PET-MAD-S 1.6 (machine-learned potential) predicts that SnPbSi3Ge5 in P1 has a bulk modulus B_0 of 63 GPa.
In the lab, SiO2 (phase not stated) shows a mean surface energy of 0.2577 J/m² (powder, filler surface in air, sum of dispersion and polar components, gravimetric wetting measurement). MACE-MPA-0 (machine-learned potential) predicts that the (001) surface of α-cristobalite SiO2 in P41212 (10.7 Å film) has a surface formation energy of 1.89 J/m2.
HSEsol predicts that a sheet of BiSbSeTe2 in P21/m (2 layers) has an ionization potential of 5.39 eV.
DFT-HSE06 gives Bi2Sb2Se3Te3 in Cm a calculated largest eigenvalue gap in the neighborhood of the Fermi level of 0.411 eV and a calculated energy separation between the highest filled and lowest empty states of 0.411 eV.
DFT (LDA) predicts that Ta_Hf (site 1 of 2) in Ca3Hf3Sn2C2 in P-4m2 (with 16.7% tantalum) has a DOS near E_F (about ±0.4 eV) of 0.473 states/eV per atom.
DFT-r2SCAN gives a neutral N vacancy (site 4 of 6) in GaAlN2 in Cm (36-atom cell) a total spin moment m_s of the cell of 1 μB and a largest on-site spin moment of 0.043 μB.
DFT-PBE predicts that ordered Si0.5Sn0.5 in F-43m has a calculated largest eigenvalue gap in the neighborhood of the Fermi level of 0.532 eV and a calculated energy separation between the highest filled and lowest empty states of 0.532 eV.
PET-MAD-S 1.6+D3(BJ) (machine-learned potential) predicts that In6TeSe2S3 in Cm has a formation energy from the elements of -0.66 eV/atom.
DFT (LDA) predicts that a cubic scandium(III) nitride(001) slab (8.9 Å thick film) (remark: doubtful) has an E_vac − E_F of 3.55 eV.
rev-vdW-DF2 gives a two-dimensional crystal of ordered Sn0.5Ge0.5Se0.5Te0.5 in Pm (1L) (remark: doubtful) a cleaving energy of 0.52 J/m2.
DFT-HSE06 gives Ce2O3 in P-3m1 a magnetic moment per atom of 0.40 Bohr magnetons per atom.
DFT-PBE predicts that V_P^× in KSbP2S7 in C2 (33-site supercell) has an average outward displacement of the defect's nearest neighbors of -0.458 Å and a max. displacement of host atoms of 2.503 Å.
LAK predicts that a neutral Ta vacancy in KTaO3 in Pm-3m (40-atom cell) has a total spin moment m_s of the cell of 5 μB and a largest on-site spin moment of 0.550 μB.
HSE06@PBE predicts that a two-dimensional crystal of ordered GeSe0.5Te0.5 in Pmc2_1 (1L) has an ionization potential of 4.45 eV.
Experiment gives the (110) surface of NiAl (Pm-3m) a work function of 4.81 eV (CsCl structure (B2), (110) face, photoemission low-energy cutoff). DFT-r2SCAN gives the (110) surface of B2 NiAl in Pm-3m (16.4 Å film) an E_vac − E_F of 4.86 eV.
HSE06@PBE predicts that a two-dimensional crystal of ordered HfS1.25Se0.75 in Cm (1L) has an ionization potential of 6.43 eV.
DFT-PBE gives a neutral Nb vacancy in ScNbSi4 in I4/mmm (24-atom cell, from the pure elements) (remark: doubtful: it includes the strain energy of another functional's geometry) an energy of formation of 1.90 eV.
r²SCAN+D3(BJ) predicts that a two-dimensional crystal of ordered In0.5Ga0.5Se in R3m (2-layer-thick film) (remark: doubtful) has an ionization potential of 5.55 eV.
PBE0@PBE gives a GaAl2P3(11-20) slab in P3m1 (7.7 Å thick film) a calculated bandgap of 2.64 eV.
PET-OMAD-S (machine-learned potential) gives a two-dimensional crystal of ordered PtPdSe2Te1.5S0.5 a formation energy from the elements of -0.19 eV/atom.
rVV10 predicts that a neutral S vacancy (site 2 of 3) in MoSTe in Cm (27-atom cell) has an average outward displacement of the defect's nearest neighbors of -0.002 Å and a max. displacement of host atoms of 0.074 Å.
DFT-PBEsol gives a β-tritin tetranitride(0001) slab (3.4 Å thick film) (remark: doubtful: the cells may differ in a second way, such as a distortion that only some of them made, so their differences needn't come from the stated change) a conduction band minimum below the vacuum level of 4.91 eV.
PBE+D3 predicts that cubic rubidium tin triiodide has a calculated bandgap of 0.42 eV.
DFT-PBEsol gives V_Se^× in Pb3S2Se in P-3m1 (24-atom cell, μ_i = μ_i(pure element)) an energy of formation of 2.14 eV.
In experiments on bulk TaN (ε, hexagonal, P-62m), the band gap is 0 eV (a metal, no gap). DFT-PBE predicts that an epsilon-tantalum(III) nitride(10-11) slab in P-62m (7.3 Å thick film) has a calculated bandgap of 0.00 eV.
HSE06@PBE gives a (11-20)-oriented slab of caesium hexafluorobismuthate (CsBiF6) (t ≈ 8 Å, outermost F atoms replaced with H) a calculated smallest direct gap of 5.524 eV.
DFT-PBEsol gives a (11-20)-oriented slab of HfSiC2 (thickness ≈ 10 Å, indices referred to the ordered cell, Ta substituted for the outermost Hf) a mean nearest-neighbor separation of 1.926 Å, a thickness d from the bottommost to the topmost atom of 8.346 Å and a nearest-neighbor distance between a substituted site and the rest of the film of 1.990 Å.
DFT-PBE predicts that LuReNiAl in F-43m (remark: doubtful: it includes the strain energy of another functional's geometry) has a formation energy from the elements of -0.03 eV/atom.
DFT-PBE gives a TiSnAs2Te2(100) slab in Imm2 (5.5 Å thick film) a DOS near E_F (about ±0.2 eV) of 0.585 states/eV per atom.
r²SCAN+SOC predicts that V_Ta^× (next to 4 Ge, 2 Si and 6 Ta) in ordered TaSi0.5Ge0.5 in Pmm2 (32-site supercell) has a DOS near E_F (about ±0.4 eV) of 0.455 states/eV per atom.
DFT-r2SCAN gives ordered Li9Si2.5Ge1.5 in P3m1 (remark: doubtful: it includes the strain energy of another functional's geometry) a formation energy from the elements of -0.30 eV/atom.
rev-vdW-DF2 gives a sheet of WMoSe4 in Pmma (1 layer) (remark: doubtful: it includes the strain energy of another functional's geometry) a formation energy from the elements of -0.54 eV/atom.